CsAgPSe3 in P21/c was studied in DD-r2SCANH with spin-orbit coupling, where its calculated electronic band gap equals 2.95 eV. In experiments on CsAgPSe3 (P21/c), the band gap is 2.55 eV (powder, 295 K, diffuse reflectance). Within DFT-HSE06, BiSnSe2I in Pnma is found to have a calculated electronic band gap of 1.40 eV. Within r2SCAN+rVV10, DyBiSe3 in Pnma is found to have a compression modulus of 44 GPa. Within a fit to the RPA's screening (on r2SCAN's bands), Tl2ZrTe3 in P21/m is found to have an inverse screening radius of 1.16 Å⁻¹. Within HSE06, of the electrons alone, at long wavelengths, HfGeO4 in I41/amd is found to have a n_max − n_min of 0.104 and a refr. index of 1.944. GaGeTe (gallium germanium telluride) in R-3m was studied in vdW-DF-cx, where its total magnetic moment per atom equals 0.00 μB/atom. Zr32ON40 in C2/m (ISPIN = 1) was studied in DFT-r2SCAN, where its E_form equals -1.86 eV/atom. Within BEEF-vdW, on RPBE's structures, the (110) surface of Fe5Co3 in Im-3m is found to have an E_ads(O) from BEEF-vdW of -0.72 eV. Within r2SCAN+rVV10, LaAuZnAs2 in Cm is found to have a compression modulus of 83 GPa. Sc5As3 in Pnma was studied in DFT-r2SCAN, where its mass per unit volume equals 4.71 g cm⁻³, its energy above the lowest-energy combination of other phases equals -2 meV/atom, its crystal binding energy relative to isolated atoms equals 4.84 eV/atom and its DOS at EF equals 0.71 per eV per atom. Interstitial Si in MnP-type NiSi in Pnma was studied in DFT-r2SCAN (remark: with one Ni atom pushed out of its site), where its volume occupied by a single inserted Si atom equals 20.4 Å^3. Within B3LYP, Pb8ZrTi15O48 in Cm is found to have an E_form of -2.50 eV/atom. The (010) surface of Mg3NiGa3 in C2/m (slab: large) was studied in RPBE, where its H adsorption energy (RPBE) equals -0.39 eV, its S adsorption energy (RPBE) equals -1.84 eV and its ΔE_H* − ΔE_S* (RPBE) equals 1.45 eV. A substitutional Cu impurity at the Si site in zinc silicate phase IV was studied in the study of a defect (r2SCAN, against HSE06's band edges), where its mid-gap defect formation energy in the most favourable chemical-potential limit equals 3.22 eV. Within DFT-r2SCAN, CaGaSn in P63/mmc is found to have an E_form of -0.59 eV/atom. Within DFT-r2SCAN, Hf2Mn in Fd-3m (ISPIN = 1) is found to have a cell volume per atom of 17.8 Å^3/atom. KNd2NbO6 in C2/m was studied in DFT-r2SCAN, where its modulus of rigidity (G) equals 53 GPa and its Young modulus equals 136 GPa. xenotime-type ErAsO4 was studied in DFT-r2SCAN, where its electronic contribution to the dielectric constant from r2SCAN equals 3.36. HfZr3O8 in P1 was studied in DFT-r2SCAN, where its stabilisation energy of the self-trapped hole relative to the delocalised hole equals 0.404 eV and its self-trapped hole (STH) level above Ev equals 1.25 eV. KWSbO6 in Ima2 was studied in DFT-r2SCAN, where its cell volume per atom equals 15.2 Å^3/atom. Within r2SCANh, CuGa3As2Se2 in P-4m2 is found to have an E_form of -0.55 eV/atom. Within DFT-r2SCAN, the (100) surface of TaVNi in Amm2 (ISPIN = 1) is found to have a surface energy of 2.73 J/m2. Within DFT-r2SCAN, Cu4Al3 in R-3 is found to have a modulus of rigidity (G) of 50 GPa and a Young modulus of 135 GPa. The (010) surface of V2Mn3Ga in Cmmm (sites: 1) was studied in RPA, on RPBE's structures (remark: relaxed again to a volume 8% smaller than its try's), where its hydrogen adsorption energy in the random phase approximation equals -0.78 eV, its nitrogen adsorption energy in the random phase approximation equals -1.67 eV and its hydrogen adsorption energy minus nitrogen adsorption energy within the random-phase approximation (RPA) equals 0.89 eV. CdAlAsTe in R3m was studied in G0W0 with spin-orbit coupling, where its calculated electronic band gap equals 1.20 eV. Within r2SCAN+U, Ni15RhSi8O32 in P-1 is found to have a largest local moment of 1.71 μB, a net magnetization of 0.00 T and an energy advantage of parallel spin alignment over the best alternative arrangement of -3 meV per magnetic atom. Within DFT-r2SCAN, HoAlO3 in Pnma is found to have a modulus of rigidity (G) of 128 GPa and a Young modulus of 321 GPa. Within DFT-r2SCAN, Cd4BeS5 in I-4 is found to have an energy separation to the next conduction band at the CBM of 2.97 eV, a minimum energy spacing between the highest and second-highest valence bands near the band edge of 0.00 eV, a mh* along the lightest direction of 0.97 m0, a mh* along the heaviest direction of 1.08 m0, an absolute VBM offset between spin channels of 0.00 eV and an energy separation to the next band at the valence band maximum of 0.00 eV. Within DFT-r2SCAN, the (120) surface of PdSe (palladium(II) selenide) in P42/m is found to have a surface energy of 0.74 J/m2. Within DFT-r2SCAN, an Al interstitial defect in HgCd5O6 in C2/m (remark: with the framework broken) is found to have a binding energy Eb of one inserted Al atom of 2.00 eV. Sc2S in P63/mmc was studied in DFT-r2SCAN, where its E_form equals -1.34 eV/atom. Sr5Pb3 in I4/mcm was studied in DFT-r2SCAN, where its cell volume per atom equals 39.1 Å^3/atom.